[DFT (PBEsol)] SnSiO4 (I-4), on the lattice of GeSiO4: wavenumber of the lowest-lying optical phonon at the Brillouin zone centre (negative if imaginary) = 140.0 cm^-1, mean clamped-ion dielectric constant = 2.882, zero-frequency electronic refractive index (directional average) = 1.698, birefringence Δn (n_e − n_o) = 0.018
[GW (G0W0@PBE)] ScNbN₂O (Cmmm, No. 65): calculated minimum direct energy gap = 2.532 eV
[SCAN] TiV₂NbO₈ (Cmmm, No. 65): electronic density of states near the Fermi level (within about 0.4 eV) = 0.270 states/eV per atom, spin polarization near the Fermi level = 98.33 %, maximum local spin moment = 1.403 μ_B
[PET-OMat-S (machine-learned potential)] ordered W₀.₇₅Mo₀.₂₅O₃ (Pmm2, No. 25), -3% [001] uniaxial strain: atomic volume = 14 Å³/atom
[DFT-LDA] zinc-blende ZnS (remark: doubtful: it includes the strain energy of another functional's geometry): formation enthalpy = -0.9 eV atom⁻¹; vs measured: formation enthalpy = -49.2 kcal/mol (zinc blende, 298 K)
[DFT (PBE)] Hf3ZrS6Se2 (Pm), +4.5% biaxial strain in the (001) plane: calculated bandgap energy = 0.7 eV
[HSE06@PBE] ordered InTe₀.₅Se₀.₅, 2D sheet, isotropic in-plane strain of +1% (remark: doubtful): electron affinity = 4.2 eV
[HSE06@PBE] rock-salt KBr (Fm-3m, No. 225): calculated bandgap energy = 5.4 eV; vs measured: band gap = 7.3 eV (threshold of recombination-luminescence excitation)
[r2SCAN meta-GGA] Ca₃Hf₃Pb₂C₂ (P-4m2, No. 115): density = 8.649 g/cm³, avg. NN distance r_NN = 2.510 Å, lattice parameter a = 4.720 Å, c = 9.430 Å, mean distance between the lead site and the 12 closest atoms = 3.337 Å
[PET-OMAD-S (machine-learned potential)] Ge₃N₄ (P31c, No. 159), (10-10) plane strained biaxially by +1%: strain energy per atom = 2.425 meV/atom, average in-plane normal stress (+ tensile, − compressive) = 3.161 GPa
[DFT (PBE)] KH₃F₄ (R-3c, No. 167), +3% [1-100] uniaxial strain: average transverse strain = -1.627 %
[rev-vdW-DF2] ordered W₀.₅Mo₀.₅O₃ (P2₁/m, No. 11), -3% [001] uniaxial strain: atomic volume = 12 Å³/atom
[MS2] ordered Si₀.₅Ge₀.₅ (P6₃/mmc, No. 194): electronic density of states near the Fermi level (within about 0.2 eV) = 0.354 states/eV per atom, average band velocity magnitude at E_F = 11.38 10⁵ m/s
[optB88-vdW] ordered Sn₀.₂₅Ge₀.₂₅Si₀.₅O₂ (Imm2, No. 44): m_e* = 0.28 m_e
[RPBE] Sn2C3Si3 (P3m1): formation enthalpy = 0.4 eV atom⁻¹
[r2SCAN meta-GGA] LiFe2BiO4 (P4/nmm): magnetization M = 0.0 μB per atom